First-principles data

At the HSE06 level, $\mathrm{Pb_{Sn}}$ in calcium stannate (Pnma, orthorhombic) (1 of 8 replaced) shows a lattice parameter along the a axis of 5.700 Å, a b lattice parameter of 7.921 Å, a c of 5.528 Å, an average distance from the dopant site to its 6 nearest neighbors of 2.138 Å and a relative change in volume per atom of 1.196 %.
According to r2SCAN, SrRh2As2 (P21/c) has a lattice parameter along the a axis of 4.226 Å, a b lattice parameter of 11.40 Å and a c of 8.433 Å. In experiments on it, a = 4.212, b = 11.056, c = 8.43 Å (monoclinic alpha phase, single crystal, 300 K, single-crystal XRD, on the paper's own axes).